First-principles data

crystal & space group & system & method & remark & volume per atom [Å^3/atom] & lab value \\
\hline
monoclinic C₆H₇N₃OS & P2₁/c, monoclinic & at 1 GPa & PET-OMAD-S+D3(BJ) (machine-learned potential) & - & 9.3 & C6H7N3OS (P21/c) at ambient pressure: volume = 10.88 Å³/atom (293 K, diffraction) \\
In4GaAs5 & I-4 & - & DFT-PBEsol & - & 27.0 & - \\
orthorhombic Mo₃W₂Ta₃ & Pmmm, orthorhombic & - & DFT-PBEsol & - & 16.2 & - \\
β-HfBaP₂O₈ & - & - & MACE-MPA-0+D3(BJ) (machine-learned potential) & - & 15.2 & - \\
tetragonal CrV₇ & I4/mmm, tetragonal & - & HSE12s & - & 12.7 & - \\
trigonal CdGeIn₂O₅ & P3m1, trigonal & - & rev-vdW-DF2 & - & 13.6 & - \\
rhombohedral HgCd₇S₇Se & R3m, rhombohedral & uniaxial strain ε = -1% along [0001] & DFT-PBEsol & - & 25.2 & - \\
CdNiC2O6 & R-3 & - & DFT-r2SCAN & - & 10.1 & - \\
hexagonal Ga₂SeS & P6̄m2, hexagonal & - & r2SCAN+D3(BJ) & - & 23.0 & - \\
Mn5Ni & Amm2 & +3% uniaxial strain along [010] & DFT-r2SCAN & - & 10.5 & - \\
monoclinic TiSeS₄ & P2/m, monoclinic & - & rev-vdW-DF2 & - & 20.2 & - \\
orthorhombic Sn₂In₂AgLiSe₈ & Imm2, orthorhombic & - & DFT-PBEsol & - & 25.3 & - \\
tetragonal carbon diselenide (CSe₂) & P4₂/mnm, tetragonal & at 1 GPa & r2SCAN+D3(BJ) & - & 27.1 & - \\
Magnéli phase Ti₉O₁₇ & - & +1% (010) biaxial strain & PET-OMat-S (machine-learned potential) & - & 10.9 & unstrained Ti9O17 (P-1): volume = 10.45 Å³/atom (diffraction) \\
orthorhombic Al₃InPAs₃ & Pmm2, orthorhombic & - & BEEF-vdW & - & 24.3 & - \\
trigonal Mn₅S₆ & P3̄1c, trigonal & - & SevenNet-l3i5 (machine-learned potential) & not the ground state & 17.3 & - \\
hexagonal Pb₅Se₄Te & P6̄m2, hexagonal & - & DFT-PBEsol & - & 36.4 & - \\
cubic magnesium monoxide (MgO) & Fm3̄m, cubic & - & rev-vdW-DF2 & - & 9.7 & volume = 9.35 Å³/atom (300 K, diffraction) \\
tetragonal CuPtCo₅ & I4mm, tetragonal & - & DFT-r2SCAN & - & 11.8 & - \\
BaNiCl6 & R-3m & - & BEEF-vdW & - & 26.8 & - \\
rhombohedral Sb₂Sc₂Se₃Te₃ & R3m, rhombohedral & -1% (0001) biaxial strain & r2SCAN+D3(BJ) & - & 27.5 & - \\
rhombohedral silver selenogallate (AgGaSe₂) & R3̄m, rhombohedral & - & DFT-r2SCAN & - & 23.9 & AgGaSe2 (I-42d): volume = 24.42 Å³/atom (diffraction) \\
hexagonal bismuth monotelluride (BiTe) & P6₃/mmc, hexagonal & - & GFN1-xTB (tight binding) & - & 29.7 & BiTe (P-3m1): volume = 33.94 Å³/atom (diffraction) \\
orthorhombic Ag₂Cs₄PAs & Amm2, orthorhombic & -1.6% (100) biaxial strain & DFT-PBEsol & - & 33.7 & - \\
rhombohedral B₆Bi & R3̄m, rhombohedral & - & PET-OMAD-S (machine-learned potential) & - & 10.6 & - \\
trigonal Mg₄BC & P3̄m1, trigonal & P3̄m1 ordering, 0% unlike pairs & DFT-r2SCAN & - & 14.9 & - \\
triclinic Zn₃STe₂ & P1, triclinic & - & PET-OMat-S (machine-learned potential) & - & 23.7 & - \\
tetragonal GaAlSr₆O₂ & P4/mmm, tetragonal & P4/mmm ordering, 33% unlike pairs & DFT-PBEsol & - & 26.4 & - \\
cubic PtHf₃ & Pm3̄n, cubic & - & DFT-PBEsol & - & 18.9 & - \\
infinite-layer NiLaO₂ & - & at 10 GPa & OFR2 & - & 12.1 & - \\
orthorhombic Pt₂Mo & Immm, orthorhombic & - & DFT-r2SCAN & - & 15.1 & volume = 15.06 Å³/atom (diffraction) \\
AlGaTe3 & Pmm2 & - & DFT-PBEsol & - & 30.9 & - \\